Simulation summary

* La2GaN3 in C2/c: HISS theoretical band gap 3.07 eV
* Zr6B2CS3 in C2/m, (100) surface, 15.0 Å film: HSE06 hybrid DFT theoretical band gap 0.00 eV
* NiAlS2 in I-42d, (110) surface, 7.3 Å film: HSEsol theoretical band gap 2.53 eV
* Ba2HfOS3 in Immm, (010) surface, 10.0 Å film: HSEsol theoretical band gap 2.67 eV
* Sc3RuPt2 in P4/mmm: HSEsol theoretical band gap 0.00 eV
* YHfP2 in R-3m, (11-20) surface, 7.6 Å film: GGA-PBEsol theoretical band gap 0.00 eV
* WInO4 in P21/c, (001) surface, 10.6 Å film: HSE06 hybrid DFT theoretical band gap 2.09 eV
* Y2FeNiGe4 in Amm2, (010) surface, 4.1 Å film: r2SCAN meta-GGA theoretical band gap 0.00 eV
* In2AsSb in P4/nmm, (100) surface, 5.7 Å film: HISS theoretical band gap 0.00 eV; vs observed: InAs0.50Sb0.50 (alloy, zinc blende, F-43m): band gap 0.11 eV (film, 5 K, magneto-infrared transmission)
* CuAg6Pd5Sn4 in Fmm2: BLYP theoretical band gap 0.00 eV
* Ni3GeSe4 in I-42m, (100) surface, 10.7 Å film: HSE06 hybrid DFT theoretical band gap 0.00 eV
* Ti4RhAg, (110) film, about 8 Å thick, with Au for the outermost Rh: HSE06 hybrid DFT theoretical band gap 0.00 eV
* Bi5As3Te6 in Pm: HSE06 hybrid DFT theoretical band gap 0.00 eV
* rhodium monoarsenide (RhAs), (100) film, about 11 Å thick, with P for the outermost As: GGA-PBEsol theoretical band gap 0.00 eV
* Ru2Ni3Al5 in Cmmm, (100) surface, 8.1 Å film: HSE06 hybrid DFT theoretical band gap 0.00 eV
* Pd7Cu4Ga in P-3m1, (10-10) surface, 3.7 Å film: GAM theoretical band gap 0.00 eV
* MgAg2GeTe4 in I-42m, (100) surface, 6.3 Å film: HSE06 hybrid DFT theoretical band gap 2.18 eV
* Pt4NiAg in P4/mmm, (110) surface, 5.8 Å film: HSE06 hybrid DFT theoretical band gap 0.00 eV
* iridium(IV) fluoride (IrF4) in Fdd2: HSE06 hybrid DFT (remark: doubtful) theoretical band gap 1.66 eV
* Co10MoWSi8 in I4/mmm: PBEsol+DMFT theoretical band gap 0.00 eV
* Pb2CdSTe2 in P-3m1, (11-20) surface, 6.5 Å film: HSE06 hybrid DFT theoretical band gap 1.03 eV
* U2Ni2Sn in P4/mbm, (100) surface, 6.7 Å film: HSE06 hybrid DFT theoretical band gap 0.00 eV; vs observed: bulk U2Ni2Sn (P4/mbm): band gap 0 eV (a metal, no gap)
* Hf2Nb2SeS3Te4 in P1: r²SCAN+D3(BJ) theoretical band gap 0.00 eV
* BaAu2InBi in I-4m2, (100) surface, 4.7 Å film: r2SCAN meta-GGA theoretical band gap 0.00 eV
* Ba2Sr2Bi2S in I4/mmm: DD-r²SCANH theoretical band gap 1.34 eV
* HfVGe in P4/nmm, (001) surface, 14.4 Å film: HSE06 hybrid DFT theoretical band gap 0.00 eV
* Y5CN4 in R-3m, (11-20) surface, 6.9 Å film: HSE06 hybrid DFT (remark: doubtful) theoretical band gap 0.48 eV
* SrMg2Ir2 in I4/mmm: DFT-LDA theoretical band gap 0.00 eV
* IrB3 in P63/mmc: HSE06 hybrid DFT theoretical band gap 0.00 eV
* W2Co3Ni3 in R32, (10-10) surface, 5.8 Å film: HSE06 hybrid DFT theoretical band gap 0.00 eV
* In12C2PN3 in P1: r2SCAN meta-GGA theoretical band gap 0.00 eV
* GdP in Fm-3m, (110) surface, 10.0 Å film: r2SCAN meta-GGA theoretical band gap 0.00 eV